First-principles data

With HSE, we obtain for marcasite FeTe2 (Pnnm) a unit cell dimension a of 5.226 angstrom, a length of lattice vector b of 6.259 angstrom and a cell length c of 3.889 angstrom. Experimentally, FeTe2 (Pnnm) has a = 5.26 Å (ε, oP6, on the paper's own axes). Calculations on lawsonite (CaAl2Si2O7(OH)2·H2O) (Cmcm) with GGA-PBEsol yield a unit cell dimension a of 5.824 angstrom, a length of lattice vector b of 8.826 angstrom and a cell length c of 13.116 angstrom. Experimentally, CaAl2Si2O7(OH)2·H2O (Cmcm) has a = 5.852, b = 8.797, c = 13.126 Å (296 K, diffraction, on the paper's own axes).